crystal; symmetry; case; functional; remark; result; lab value
monoclinic Nb6C5; C2/m; +2.4% biaxial strain in the (001) plane, other dimensions held; AM05; -; calculated band gap 0.00 eV; unstrained Nb6C5 (phase not stated): band gap = 0 eV (a metal, no gap)
CoFeNi6; Fm-3m; -; MEAM (force field); -; volume 11.1 Å³/atom; -
SnC₇; P-43m; -; GFN1-xTB (tight binding); -; calculated smallest direct gap 2.844 eV; -
NiPdSi₂; P2₁/m; -; SCAN; -; density of states within about 0.2 eV of the Fermi level 0.285 states/eV per atom; -
CdZnS₂; P3m1; -; PBE+D3(BJ); -; hole mass (harmonic mean over directions) 0.470 m_e; -
Sn₃Al; P4/mmm; -; PBE+SOC; doubtful; mean Fermi velocity 10.45 10⁵ m/s; -
HfZr₃O₈; Immm; -; PET-OMat-S (machine-learned potential); -; lowest optical phonon at the zone centre (negative if imaginary) 47.93 cm⁻¹; -
InF₃; R-3c; -; PET-MAD-S 1.6+D3(BJ) (machine-learned potential); -; volume 14.2 Å³/atom; volume = 15.19 Å³/atom (diffraction)
ZnSn₃O₄; P4mm; -; HSE06@PBE; -; calculated smallest direct gap 2.297 eV; -
SrCd2As2; P-3m1; +1% uniaxial strain along [1-100]; r2SCANh; -; calculated smallest direct gap 1.196 eV; -
Ge6Si5C; P3m1; at 10 GPa; PBEsol; -; volume 18.0 Å³/atom; -
NiHgAsBr; P3m1; -; LDA; -; "density of states within about 0.2 eV of the Fermi level 0.295 states/eV per atom; mean Fermi velocity 5.983 10⁵ m/s"; -
BiAlS3; R3c; at 1 GPa; PBE; -; calculated smallest direct gap 1.841 eV; -
PdAuSn₈; C222; -; r2SCAN; -; volume 24.8 Å³/atom; -
Ba₂TiRuO₆; P4/mmm; -; rSCAN; -; calculated band gap 0.00 eV; -
GeSiO4; P21212; -; GW (G₀W₀@PBE); -; calculated band gap 5.74 eV; -
W₃MoSe₆Te₂; P3m1; biaxially strained by +1.5% in the (0001) plane, cell otherwise fixed; PBE+D3(BJ); -; "hole mass (harmonic mean over directions) 0.882 m_e; energy relative to the unstrained cell 5.939 meV/atom; mean in-plane stress, positive in tension 3.041 GPa"; -
PbF₄; -; ultrathin sheet; PBE; -; lowest optical phonon at the zone centre (negative if imaginary) 91.39 cm⁻¹; -
Sb2O2ClBr; -; sheet, +4.8% uniaxial strain in its plane, at right angles to a shortest lattice vector, other dimensions held; PBEsol; doubtful; energy relative to the unstrained cell 9.370 meV/atom; -
Sc3LaO6; R3; -; RPBE; -; "shear modulus (Hill average) 65.91 GPa; Young's modulus (Hill average) 170.3 GPa; elastic constant C11 258.7 GPa; elastic constant C12 115.6 GPa; elastic constant C13 79.73 GPa"; -
In2Al3PSb4; R3m; -; PBE; -; volume 30.5 Å³/atom; -
InAl₂N₃; P6₃mc; shear strain of +2.25% between the [1-100] and [0001] directions; HSE06@PBE; -; calculated band gap 2.44 eV; -
Al2Ga6Te3Se3S2; Pm; -; GLLB-SC; -; hole mass (harmonic mean over directions) 0.416 m_e; -
NiCu; Pmmn; -; MEAM (force field); -; energy relative to the P-6m2 order -1.782 meV/atom; -